Computed values

Q: What does PET-OMAD-S (machine-learned potential) give for Mo2S5Se3W2 (space group No. 6) (remark: doubtful: it includes the strain energy of another functional's geometry)?
A: The ΔH_f is -0.83 eV/atom.

Q: What does PBEsol give for GeO8Si2Sn (space group No. 44)?
A: The unit cell dimension a is 6.164 Å, the unit cell dimension b is 6.316 Å and the c-axis lattice parameter is 5.748 Å.

Task: estimate the r²SCAN result for the (101) facet of C16 FeZr2 (6.3 Å thick layer).
Answer: mean nearest-neighbour (NN) spacing 2.508 Å, film thickness (nucleus to nucleus) 4.658 Å and closest atom–atom distance 2.466 Å

Task: estimate the MEAM (force field) result for CoFeNi (space group No. 107).
Answer: bulk elastic modulus 193 GPa
Measurements on CoFeNi (alloy, Fm-3m) find a bulk modulus of 177 GPa (from single-crystal sound velocities).

Task: estimate the PBEsol result for ScSn2V (space group No. 31).
Answer: DOS within ~0.2 eV of E_F 0.702 states/eV per atom, electron spin polarization in an energy window around E_F 13.45 % and highest spin moment of any atom 1.344 μB

Task: estimate the RPBE result for Pt substituting for Cu (site 3 of 4) in Ag3Cu4Al3 (space group P3m1) (25% Pt).
Answer: DOS within ~0.4 eV of E_F 0.307 states/eV per atom

Task: estimate the PBE+D3(BJ) result for ordered MgBr0.5Cl1.5 (space group No. 12).
Answer: average interlayer distance d 6.044 Å

Q: What does HSE06+D3(BJ) give for the (11-20) facet of ClLi (space group No. 186) (9.8 Å thick layer)?
A: The VBM depth below vacuum is 8.57 eV.

Task: estimate the PBEsol result for the (010) surface of Pt4GeSi (space group C2/m) (6.0 Å film) (remark: doubtful: it includes the strain energy of another functional's geometry).
Answer: surface formation energy 1.77 J/m2

Q: What does PBE give for Sc2InAlN4 (space group P3m1)?
A: The unit cell dimension a is 3.464 Å, the c-axis lattice parameter is 10.68 Å, the ρ_calc is 4.305 g/cm³, the mean nearest-neighbour (NN) spacing is 2.038 Å and the closest atom–atom distance is 1.875 Å.

Task: estimate the PBEsol result for a sheet of PtSSe (space group No. 156) (5-layer-thick film) (remark: doubtful).
Answer: E_vac − E_F 4.48 eV

Q: What does LDA (VWN) give for GaInSSe (space group No. 160)?
A: The electron effective mass is 0.11 mₑ.

Task: estimate the HSE03 result for zinc-blende Si0.5Ge0.5 (space group No. 216).
Answer: computed VBM–CBM gap 1.01 eV
In experiments on Si0.5Ge0.5 (alloy, amorphous), the optical gap is 1.43 eV (film, hydrogenated a-Si,Ge:H, about 50 at.% Ge, magnetron sputtered, Tauc plot).

Q: What does rigid-ion Morse (force field) give for SnSiGeO6 (space group P1)?
A: The transverse sound velocity v_t of the polycrystalline aggregate is 1.912 km/s and the Debye temperature (elastic) is 246.6 K.

Task: estimate the PBEsol result for the (010) facet of orthorhombic InS (space group No. 58) (10.7 Å thick layer).
Answer: mean nearest-neighbour (NN) spacing 2.575 Å, film thickness (nucleus to nucleus) 7.996 Å and closest atom–atom distance 2.534 Å

Q: What does PBE+D3(BJ) give for a sheet of SSe3SnZr (space group No. 8) (1 layer thick)?
A: The electron effective mass is 0.58 mₑ.

Q: What does optB88-vdW give for Ag2ZnSiSe4 (space group I-4)?
A: The computed VBM–CBM gap is 0.76 eV.

Q: What does PBE give for the (11-20) facet of Cu2InO4Sc (space group No. 164) (8.3 Å thick layer)?
A: The VBM depth below vacuum is 4.45 eV.

Task: estimate the rSCAN result for a sheet of paraguanajuatite (Bi2Se3) (2-layer-thick film).
Answer: electron affinity 5.08 eV

Task: estimate the LDA+U result for alpha-MnO4S.
Answer: highest spin moment of any atom 4.539 μB
Measurements on MnO4S (Cmcm) find an ordered moment of 4.8 μB (orthorhombic, for Mn, 4.2 K).

Q: What does AM05 give for C2NNb3 (space group No. 182)?
A: The V/N is 10.9 Å³/atom.

Task: estimate the HSE06@PBE result for 1T-SSeSn.
Answer: computed E_g (direct) 2.138 eV

Q: What does PBE give for a (11-20) film of As3GaIn2 (~11 Å thick ({110} of the parent cubic lattice), outermost As replaced by Sb)?
A: The VBM depth below vacuum is 4.69 eV.

Q: What does PBEsol give for a neutral S antisite on the Se site in a sheet of ordered InSe0.5S0.5 (supercell size: 36 atoms)?
A: The computed maximum gap around the Fermi energy is 1.716 eV and the computed HOMO-LUMO energy gap ΔE_HL is 1.716 eV.